NiCo4Pd (P2/m) / PET-OMat-S (machine-learned potential) / Hill shear modulus 88.79 GPa / isotropic Young's modulus in the Voigt–Reuss–Hill (VRH) scheme 229.7 GPa / νH 0.294 / longitudinal sound speed in the polycrystalline material 5.659 km s⁻¹ / transverse acoustic velocity vT in polycrystalline form 3.058 km s⁻¹ / elastic-constant Debye temperature TD 447.8 K
Sn3TiS2Se3 (P3m1, no. 156) / rVV10 / volume per atom 26 Å³/atom
GeSi2 (P-3m1) / PET-OMat-S (machine-learned potential) / orientation-averaged phonon thermal conductivity at 300 K 63.50 W/mK / κ_lat ⊥ c at 300 K 70.03 W/mK / lattice thermal conductivity in the c direction at 300 K 50.45 W/mK / directionally averaged lattice thermal conductivity at 300 K without isotope scattering 73.00 W/mK
CeAgO (cerium silver oxide) (P4/nmm, no. 129) / DFT-PBEsol (remark: without LO-TO splitting) / ω_max(Γ) 445 cm⁻¹
Ga5AsSb4 (Cm, no. 8), lattice fixed to that of In5AsSb4 / PET-MAD-S 1.6+D3(BJ) (machine-learned potential) (remark: without LO-TO splitting) / ω_max(Γ) 194 cm⁻¹
high-pressure clinoenstatite (MgSiO3) (C2/c, no. 15) / DFT-r2SCAN (remark: without LO-TO splitting) / ω_max(Γ) 1073 cm⁻¹; vs expt.: MgSiO3 (R-3): highest zone-centre phonon = 802 cm⁻¹ (powder, 293 K, Raman spectroscopy)
CaAgAs (calcium silver arsenide) (F-43m, no. 216) / DFT-PBEsol (remark: without LO-TO splitting) / ω_max(Γ) 198 cm⁻¹
Cd4SSe2Te (R3m), +1% biaxial strain in the (10-10) plane / BEEF-vdW / volume per atom 31 Å³/atom
In3GaN2As2 (P3m1, no. 156) / mBEEF / volume per atom 20 Å³/atom
TiMnRhSn (F-43m) / HISS / frequency of the lowest Γ-point optical mode (negative values denote imaginary frequencies) 221.4 cm⁻¹
Cs2NaInI4 (cesium sodium indium iodide) (P2/m, no. 10) / PET-MAD-S 1.6 (machine-learned potential) / formation energy from the elements -1.5 eV atom⁻¹
NbZrSnSe6 (niobium zirconium tin selenide) (R3, no. 146) / DFT-r2SCAN / N(E) within ~0.2 eV of EF 0.289 states/eV per atom
Fr2MoAgCl6 (francium molybdenum silver chloride) (Fm-3m, no. 225) / optB88-vdW / magnetization M 0.3 Bohr magnetons per atom
B2Al4P5As (P3m1, no. 156) / SevenNet-0 (machine-learned potential) / frequency of the lowest Γ-point optical mode (negative values denote imaginary frequencies) 49.72 cm⁻¹
SiO2 (P21/c) / r²SCAN+D3(BJ)-ATM / volume per atom 14 Å³/atom; vs expt.: SiO2 (P3121): volume = 12.58 Å³/atom (diffraction)
Al2SiTe (I-42d, no. 122) / DFT-PBEsol / volume per atom 26 Å³/atom
SrCa2F6 (P-31m), -0.8% biaxial strain in the (0001) plane / DFT-PBEsol / volume per atom 17 Å³/atom
KLiTlSb (potassium lithium thallium antimonide) (R3m, no. 160), lattice fixed to that of RbLiTlSb / DFT-HSE06 / computed minimum vertical band gap 1.274 eV
CaPdZn6 intermetallic (P4/mmm, no. 123) / DFT-HSE06 / frequency of the lowest Γ-point optical mode (negative values denote imaginary frequencies) 45.39 cm⁻¹
Ga3AlAsN3 (Pm, no. 6) / MACE-MPA-0 (machine-learned potential) / volume per atom 14 Å³/atom
ScZrRuCo (P4mm), -1.2% biaxial strain in the (100) plane / DFT-PBEsol (remark: doubtful) / avg. Fermi velocity vF 3.544 10⁵ m/s
Y6Sb3Te2Se (C2/m, no. 12) / DFT-PBEsol / N(E) within ~0.4 eV of EF 0.384 states/eV per atom / Hill shear modulus 38.51 GPa / isotropic Young's modulus in the Voigt–Reuss–Hill (VRH) scheme 97.59 GPa / highest Γ-point phonon frequency of the simulation cell 191.0 cm⁻¹ / excess enthalpy over a mechanical mixture of P4/mmm Y2SbTe and P4/mmm Y2SbSe -4.056 meV atom⁻¹ / νH 0.267
VNb intermetallic (Fd-3m, no. 227) / DFT (LDA) (remark: without LO-TO splitting) / ω_max(Γ) 245 cm⁻¹
ScRuGa intermetallic (Cmcm, no. 63) / HSEsol / frequency of the lowest Γ-point optical mode (negative values denote imaginary frequencies) 130.2 cm⁻¹
As2SnSe5 (P1, no. 1), lattice fixed to that of Sb2SnSe5 / rVV10 / mean distance to the closest neighbouring atom 2.501 Å / ⟨d⟩ from the As site to its 3 NNs 2.490 Å
TiAgCu4 (F-43m), +1.5% shear strain between [001] and [110] / DFT-r2SCAN / frequency of the lowest Γ-point optical mode (negative values denote imaginary frequencies) 96.07 cm⁻¹
BaCdAl2Si (Imm2) / DFT-r2SCAN (remark: doubtful) / free-carrier plasma energy averaged over all directions 3.156 eV / bulk resistivity × MFP, directional mean 34.57 10⁻¹⁶ Ω m²
BaLaCu2As2 (barium lanthanum copper arsenide) (P-3m1, no. 164) / DFT-r2SCAN (remark: doubtful) / ħω_p,c 0.685 eV / ρλ along the c-axis 204.5 10⁻¹⁶ Ω m²
MgZn2S3 (P3m1) / TASK / computed electronic band gap 4.1 eV
TiRhZn intermetallic (C2/c, no. 15) / DFT-PBEsol / volume per atom 14 Å³/atom
Ta3Rh intermetallic (Fm-3m, no. 225) / vdW-DF-cx / volume per atom 16 Å³/atom
La4NiPt3Si4 (lanthanum nickel platinum silicide) (C2, no. 5), pressure: 1 GPa / MACE-MPA-0 (machine-learned potential) / frequency of the lowest Γ-point optical mode (negative values denote imaginary frequencies) 59.13 cm⁻¹